Calculated properties

Compound, Space group, System, Functional, Remark, Highest Γ-point phonon frequency [cm-1], experiment
alpha-PbO2, Pbcn, uniaxial strain ∥ [100]: -0.5%, PET-OMAD-S+D3(BJ) (machine-learned potential), without LO-TO splitting, 602, unstrained PbO2 (P42/mnm): highest zone-centre phonon = 653 cm⁻¹ (Raman)
MoRuAu, I4mm, -, DFT (r2SCAN), without LO-TO splitting, 220, -
Ag2PbGeS2Se2, C2, -, PET-MAD-S 1.6 (machine-learned potential), without LO-TO splitting, 350, -
Ge5Sn, I-4m2, -, DFT-PBEsol, without LO-TO splitting, 265, -
B3As2Sb, P-4m2, -, hybrid DFT (HSE06), without LO-TO splitting, 716, -
MnP-type PtGe, Pnma, "(001)-plane biaxial strain: +3%, cell clamped out of plane", DFT (r2SCAN), without LO-TO splitting, 235, -
NiAu2CuSn2, Immm, +2.25% uniaxial strain along [001], DFT-PBEsol, without LO-TO splitting, 188, -
Ta4Cr3, I4/mmm, on the lattice of Ta4Mo3, DFT (r2SCAN), without LO-TO splitting, 244, -
Cu2HgPbS4, I-42m, -, DFT (r2SCAN), without LO-TO splitting, 296, -
In2SbBi, I-42d, -, MACE-MPA-0 (machine-learned potential), without LO-TO splitting, 167, -
ordered In0.2Ga0.8N, I-4m2, -, DFT-PBEsol, without LO-TO splitting, 676, -
Ir4NiAu, P4/mmm, -, DFT (r2SCAN), without LO-TO splitting, 237, -
In2Ga2AlP5, I-4m2, -, DFT (r2SCAN), without LO-TO splitting, 440, -
Na2SnZrSe4, P2/m, -, DFT-PBEsol, without LO-TO splitting, 222, -
Ti2MoNi, P4/mmm, -, DFT-PBEsol, without LO-TO splitting, 308, -
L12 Mn3Pt, Pm-3m, uniaxial strain ∥ [110]: +1.2%, DFT-PBEsol, "doubtful: the cells may differ in a second way, such as a distortion that only some of them made, so their differences needn't come from the stated change; without LO-TO splitting", 260, -
Au2BrI, P-421m, "+1% uniaxial strain along [110], other dimensions held", r²SCAN+D3(BJ), without LO-TO splitting, 227, -
CuAlS2, P6_3/mmc, uniaxial strain ∥ [11-20]: +2.4%, DFT (r2SCAN), without LO-TO splitting, 496, "unstrained CuAlS2 (I-42d): highest zone-centre phonon = 446 cm⁻¹ (single crystal, 300 K, Raman scattering)"
MgBiO3, R-3, "(10-10)-plane biaxial strain: +2%, cell clamped out of plane", hybrid DFT (HSE06), without LO-TO splitting, 582, -
PtAu3, P4/mmm, -, EAM (force field), without LO-TO splitting, 129, -
InAl2N3, P3m1, -, DFT (r2SCAN), without LO-TO splitting, 844, -
TaVS5, P-1, -, PET-MAD-S 1.6 (machine-learned potential), without LO-TO splitting, 462, -
ordered AlP0.25Sb0.75, I-42m, same cell size and shape as Al4AsSb3, DFT (LDA), without LO-TO splitting, 378, -
YPdCu4, R3m, -, MACE-MPA-0 (machine-learned potential), without LO-TO splitting, 272, -